Within DD-RSH-CAM, an Au dopant on a Zn site (AuZn) in GaInZnO<sub>4</sub> (R3m) (remark: this charge state isn't settled) is found to have a nearest-neighbour Au–O distance, charge state +3 of 1.93 Å and an off-center distance of the Au dopant, charge state +3 of 0.17 Å.

A Mo dopant on an Al site (MoAl) in ScAl<sub>3</sub> (Pm-3m) was studied in r2SCAN meta-GGA, where its Mo Bader charge equals -1.32 e, its Mo magnetic moment equals 0.0 Bohr magnetons, its relaxation volume ΔV<sub>rel</sub> equals 2.6 Å3, its minimum Mo-Al distance equals 2.79 Å and its minimum Mo-Sc distance equals 2.92 Å.

Within r2SCAN meta-GGA, a Ta dopant on a Hf site (TaHf) in ZrHfO<sub>4</sub> (P2<sub>1</sub>) (an ordered alloy) (remark: the spin is unsure) is found to have a Ta local moment for q = -1 (PAW sphere) of 1.09 Bohr magnetons and a Ta local moment for q = -2 (PAW sphere) of 0.50 Bohr magnetons.

The reaction H* + H* → H2(g) (recombinative desorption) at the two atoms of one dimer (Si-H and Si-H) on otherwise clean 2×1-reconstructed Si(001) with one C atom at the closest like top site that shares no bond with the site (2.36 nm² cell) was studied in transition-state theory on rev-vdW-DF2//r²SCAN+rVV10 (remark: r2SCAN+rVV10 missed its lab check on barriers), where its log10 of the rate coefficient for crossing the barrier, in s⁻¹, at 400 °C equals -3.3, its log10 of the rate coefficient for crossing the barrier, in s⁻¹, at 600 °C equals 0.6, its log10 of the rate coefficient for crossing the barrier, in s⁻¹, at 800 °C equals 3.0 and its log10 of the rate coefficient for crossing the barrier, in s⁻¹, at 1000 °C equals 4.7.

Within ωB97M-V//PBE0-D3(BJ), the gas-phase reaction Al(Me-amd)(CH3)2 → Al(CH3)3 + CH3NCNCH3 (Me-amd: N,N'-dimethylacetamidinate) (remark: not checked against measurements) is found to have a heat of reaction, ΔH, at 298 K of 268.8 kJ/mol.

Within RPBE//rev-vdW-DF2, the H-transfer step from adsorbed CH<sub>3</sub>CHCH<sub>2</sub> to the Mo(321) surface, CH<sub>3</sub>CHCH<sub>2</sub>* → CH<sub>2</sub>CHCH<sub>2</sub>* + H* (remark: not checked against measurements) is found to have a ΔE<sub>rxn</sub> (species adsorbed separately) of -0.82 eV.

the aqueous HF + Ti(OH)<sub>2</sub>(OOH)(NHTi(OH)<sub>3</sub>) reaction that gives TiF(OH)<sub>2</sub>(OOH) + Ti(OH)<sub>3</sub>(NH<sub>2</sub>) (undissociated molecules at 1 mol/L in pure water, no explicit solvent) was studied in ωB97M-V/SMD//B3LYP-D4 (remark: checked against only a few measurements; the continuum hydrates HF too weakly), where its free-energy change ΔG from reactants to products at 25 °C equals -96.7 kJ/mol and its electronic energy of reaction equals -87.4 kJ/mol.

The reaction Mo(CO)6 → Mo(CO)5* + CO at a full inhibitor layer of methanesulfonic acid (bound by MeSO3H + OH* → CH3SO3* + H2O; 3.6 per nm²), less one molecule per cell, on OH-terminated amorphous Al<sub>2</sub>O<sub>3</sub> (7.2 OH nm⁻²) (1.11 nm² cell, gas at 10 Pa) was studied in transition-state theory on r²SCAN+rVV10 (remark: not checked against measurements; from a constrained structure, not a true saddle; one patch of a glass that a learned potential made; the slab has a lower form; with estimated vibrations), where its log10 of the net rate per site in s⁻¹ at 150 °C, ignoring competing reactions equals -13.7, its log10 of the net rate per site in s⁻¹ at 250 °C, ignoring competing reactions equals -11.0 and its log10 of the net rate per site in s⁻¹ at 350 °C, ignoring competing reactions equals -9.2.

The band of the antisymmetric Si-O stretch of O bonded to two Si (one mode per cell) at the reacting site after the step O-H* + SiPh(OMe)3 → O-SiPh(OMe)2* + MeOH on amorphous SiO2 with 4.1 OH per nm² (1.5 nm² cell) was studied in DFT (PBEsol) (remark: such values missed their lab check in r2SCAN+rVV10; one small patch, and a learned potential made the glass; the product may have lower forms), where its ω<sub>harm</sub> equals 1004 cm^-1.

Within ωB97M-V//ωB97X-D3(BJ), gaseous HfCl2(NCO) (name: dichloro(isocyanato)hafnium) (remark: not checked against measurements) is found to have an adiabatic ionization energy (AIE) of 7.55 eV.

A surface Ru atom (bonded to H and 9 Ru; level with the adsorbate-free surface's top heavy atom) beside reacted RuCpEt(CO)2 (split into C8H10ORu (on Ru) and CO (on Ru)) on clean (0001) surface of ruthenium (coverage 0.99 per nm²) was studied in r²SCAN on r²SCAN+rVV10 geometries (remark: other products may be lower), where its initial-state Bader charge of Ru (no core hole) equals 0.03 e and its Bader charge on Ru in the core-hole state, including the charge of the hole equals -0.25 e.

Within r²SCAN+rVV10, an isolated slab with 5 metal-atom layers built from bulk P21/c HfO<sub>2</sub> in the (-111) orientation (with 4 × (O replaced by NH) on each face per 44 Å² cell) (remark: not checked against measurements) is found to have an average bond length in cation layer 1 from the surface (averaged over both surfaces) of 2.153 Å, an average bond length in cation layer 2 from the surface (averaged over both surfaces) of 2.128 Å and an average bond length in cation layer 3 from the surface (averaged over both surfaces) of 2.123 Å.

Within r²SCAN + Boltzmann transport with a constant mean free path, Cd<sub>5</sub>Au<sub>3</sub> (I4/mcm) (r2SCAN structure) (remark: this method missed its lab check) is found to have an effective carrier density derived from the magnitude of the averaged Hall coefficient at 295 K of 1.12 ×10²² cm⁻³ and a 295 K Hall mobility per nm of MFP of 2.47 cm² V⁻¹ s⁻¹.

Within RPBE//rev-vdW-DF2, the dissociation of adsorbed HCl into adsorbed Cl and H on Ir(111) with 5.8 preadsorbed O atoms per nm² (1.03 nm² cell) is found to have a reverse reaction barrier with respect to separately adsorbed products of 0.79 eV and an E<sub>TS</sub>(covered) − E<sub>TS</sub>(clean), both relative to the gas phase of 0.02 eV.

Within HSE06 on r²SCAN geometries, an In atom (bonded to 6 O; 2.76 Å from the defect) at interstitial H (charge -1; as H on metal; nearest metals Zn at 1.6 Å, In at 1.9 Å, Zn at 2.4 Å, Zn at 2.7 Å and In at 2.8 Å) in amorphous In-Zn oxide (In:Zn = 1:1) (remark: such values missed their lab check, which had only other elements; a learned potential made the glass; usually not the lowest form at this charge) is found to have a C_Q(¹¹⁵In) of -218 MHz.

One HF molecule in organosilicate glass (SiCOH) with CH3/Si = 1/3 (Si<sub>30</sub>C<sub>10</sub>O<sub>55</sub>H<sub>30</sub> model) was studied in r²SCAN on r²SCAN+rVV10 geometries (remark: not checked against measurements; the glass is a bond-switching model; in some cells a lower path may be missing, or the gas only turns or shifts at the saddle), where its median percolation barrier for permeation through 5 glass cells, each measured from the free gas equals -0.11 eV and its energy barrier for diffusion along the easiest path through the glass (highest point minus lowest-energy site, median of 5 supercells) equals 0.36 eV.

Within RPBE on rescaled r²SCAN geometries, a free-standing [100] nanowire (d = 0.58 nm) of TiSi<sub>2</sub> (Fddd) (with a the shortest axis and c the longest, 9 atoms per repeat, as Ti3Si6) (remark: partly reconstructed from the ideal cut) is found to have a largest atomic moment, m<sub>max</sub> of 0.65 Bohr magnetons, a minimum local magnetic moment (negative if antiparallel to the largest) of -0.02 Bohr magnetons and a summed site magnetic moments Σm_i per 9-atom cell of 1.45 Bohr magnetons.

Within PBE0-D3(BJ), gaseous SiF4(OH2) is found to have a molecular dipole moment of 2.55 D, an orbital energy of the HOMO of -9.69 eV, a calculated frontier orbital energy gap of 9.03 eV, a zero point energy of 94.8 kJ/mol, an entropy at 298 K and standard pressure of 381 J/(mol K) and a harmonic frequency of the mode with the highest IR intensity of 982 cm^-1.

Within scalar-relativistic r²SCAN, an isolated H⁰–Au⁰ atom pair (lowest electronic state found, head-on collision, by centre-of-mass energy) (remark: not checked against measurements) is found to have a r<sub>min</sub>(E = 1 eV) of 1.088 Å, a r<sub>min</sub>(E = 3 eV) of 1.030 Å, a r<sub>min</sub>(E = 10 eV) of 0.906 Å, a r<sub>min</sub>(E = 30 eV) of 0.742 Å, a r<sub>min</sub>(E = 100 eV) of 0.545 Å and a r<sub>min</sub>(E = 300 eV) of 0.3763 Å.

bcc W(110) with one surface W vacancy per cell (114 Å² surface cell) was studied in PBEsol + Boltzmann transport (remark: the same calculation in r2SCAN missed its lab check), where its diffuse scattering fraction 1 - p (0 for specular scattering) equals 0.380, its Δρ·d per surface, thick-film limit, averaged over current directions equals 5.11 μΩ cm nm, its Δρ·d per surface, thick-film limit, I ∥ [001] equals 5.48 μΩ cm nm, its Δρ·d per surface, thick-film limit, I ∥ [1-10] equals 4.74 μΩ cm nm, its cross section for diffuse scattering per defect equals 36.4 Å² and its surface-defect resistivity increase times thickness, referred to the clean surface, per 1 nm⁻² of defects equals 4.89 μΩ cm nm.

Within r²SCAN+rVV10, the 180° DW on (100) in o-ZrO<sub>2</sub> (Pca21) (with the tetragonal pattern reversed and the polar layers in register) (remark: not checked against measurements) is found to have a wall energy of 249.1 mJ/m², a coherent domain-wall motion barrier per step, with O kept in its cation tetrahedron of 877.1 mJ/m², a lattice depinning field of a rigid domain wall at 0 K for the path keeping oxygen in its cation tetrahedron of 67 MV/cm, a change in polarization across the wall, with oxygen staying in its cation tetrahedron of 107.4 μC/cm² and an interfacial expansion normal to the DW of -5 pm.

thermal ALD of Rh on Rh(111) from RhF6, then NH3, then H2 (doses: 10 Pa for 2 s then 100 Pa for 10 s then 100 Pa for 10 s, with 5 s purges) was studied in a mean-field microkinetic model on r²SCAN+rVV10//rev-vdW-DF2 (worse than guessing on published processes) (remark: this model missed its lab check; saturation is unsure, as dense layers rebuild the surface; the slab's lower magnetic state isn't used; the window has gaps), where its minimum temperature of the ALD window, scanned from 50 to 400 °C equals 75 °C and its top of the ALD temperature window over a 50 to 400 °C sweep equals 400 °C.

Within r²SCAN+rVV10, the 180° domain wall on the (11-20) plane in wurtzite GaN (the armchair inversion boundary, at +2% biaxial strain across the polar axis) (remark: not checked against measurements) is found to have a wall energy of 351.1 mJ/m², a domain-wall motion barrier per unit wall area of 274.4 mJ/m², an electric field that suppresses the barrier to collective motion of the entire domain wall at 0 K of 24 MV/cm and a ΔP across the domain wall of 253.5 μC/cm².

Within ωB97M-V/SMD//B3LYP-D4 with 12 explicit outer waters, the aqueous equilibrium [Sc(H2O)7]³⁺ + SO4²⁻ ⇌ [Sc(SO4)(H2O)5]⁺ + 2 H2O (ligand, in any protonation state: sulfate) (remark: this method missed its lab check; the method's mean absolute error on like measurements is 1.8 log units) is found to have a log stability constant (log₁₀ K) at 25 °C of 6.6 and a standard Gibbs free energy of reaction at 25 °C of -37.6 kJ/mol.

polar orthorhombic (Pca21) Hf<sub>0.25</sub>Zr<sub>0.75</sub>O<sub>2</sub> with Ce on 3.12% of the cation sites (stress-free, one quasi-random Zr24Hf7CeO64 cell, uniform polarization reversal through the tetragonal structure) was studied in r2SCAN meta-GGA (remark: the same calculation in r2SCAN+rVV10 missed its lab check; real films switch at far lower fields), where its forward intrinsic coercive field (maximum-slope estimate from the switching path) equals 11.0 MV/cm and its intrinsic switching field from the maximum slope of the energy path, backward equals 11.2 MV/cm.

Within B2GP-PLYP-D3(BJ)//ωB97X-D3(BJ), the gas-phase ion-pair dissociation e⁻ + InHFCl → InFCl⁺ + H⁻ + e⁻ (remark: not checked against measurements) is found to have a 0 K thermochemical threshold energy of 10.81 eV.

A H interstitial defect next to an Al dopant on a Si site (H<sub>i</sub>–Al<sub>Si</sub>) in β-Si<sub>3</sub>N<sub>4</sub> (charge -1, spin 1/2, about Cs symmetry, nucleus: N with 3 Si at 1.74 Å, 2.51 Å from the atom with the most spin) was studied in r²SCAN on HSE06 geometries (remark: this charge is never the stable one; in a test radical the isotropic part was over 25% off the all-electron value), where its isotropic hyperfine parameter A<sub>iso</sub> of ¹⁴N equals 5.49 MHz and its nitrogen-14 anisotropic hyperfine parameter (A∥ − a)/2 equals 2.50 MHz.

Experiment gives IrSi (Pnma) a work function of 5.08 eV (photoemission in UHV). The (111) surface of IrSi (Pnma) (outer planes as cut: Si/Ir/Si2/Ir at depths of 0.0/0.2/0.3/0.5 Å, axes: 5.6 × 3.3 × 6.3 Å) was studied in rev-vdW-DF2 (remark: not checked against measurements), where its E<sub>vac</sub> − E<sub>F</sub> equals 4.82 eV.

Within HSE06-D3(BJ)//r²SCAN+rVV10, the etch step (*Ge)SiCl3 + Cl(g) → *Ge• + SiCl4(g) (Cl• breaking the last Si-Ge back bond, from the Si side; once the site has reacted with 2 Cl2; Ge in place of three of the site's Si neighbours) on Si(100)(2×1)-Cl, one Cl atop each dimer atom (1.18 nm² cell) (remark: not checked against measurements; includes the strain of a crowded layer; other bonds change too; without the halogen atom's spin-orbit coupling) is found to have a net reaction energy including product desorption, relative to the separated reactants of -4.11 eV and a reaction energy from the separated reactants to the adsorbed products, before desorption of -4.52 eV.

the cleavage of the Ga–O bond by aqueous Cl⁻ in the Ga(OH)<sub>2</sub>(H<sub>2</sub>O)-OGa(OH)<sub>2</sub>(H<sub>2</sub>O) cluster model of Ga<sub>2</sub>O<sub>3</sub> (3 further explicit waters, etchant at 1 mol/L, a path on which the metal first binds the new group) was studied in r²SCAN-D4/SMD//B3LYP-D4 (remark: this method missed its lab check; the change with temperature is unreliable; the metal has fewer neighbors than in many solids, so may react far more easily than its film; the metal may hold too few waters; ωB97M-V's barriers on metals are below measured ones; forms with a further bridge, which can be much lower, were left out), where its log10 of the reaction rate per bond in 1/s from the Eyring equation at 80 °C with 1 M etchant equals 9.3.

ZrO<sub>2</sub>:(La,Ta) in the polar Pca2₁ phase, on 3.12% and 3.12% of cation sites respectively (stress-free, one quasi-random Zr30LaTaO64 cell, uniform polarization reversal with oxygen crossing the cation planes, through Pbcm) was studied in DFT-LDA (remark: not checked against measurements), where its activation barrier for ferroelectric switching equals 127.8 meV per formula unit, its energy of the switched state referenced to the as-built state, dopants staying on the same sites equals -0.2 meV per formula unit and its spontaneous polarisation along c, taken as half the switched charge equals 66.5 μC/cm².

Within transition-state theory on PBEsol with r²SCAN+rVV10's prefactor, a single Cu adatom on Cu(110) (remark: the same calculation in r2SCAN+rVV10 missed its lab check on barriers; the prefactor is assumed, and may be tenfold off) is found to have an adatom-surface atom exchange rate per path at 25 °C of 630000 s⁻¹, an adatom-surface atom exchange rate per path at 100 °C of 1.3e+07 s⁻¹, an adatom-surface atom exchange rate per path at 250 °C of 4.3e+08 s⁻¹ and an adatom-surface atom exchange rate per path at 400 °C of 2.9e+09 s⁻¹.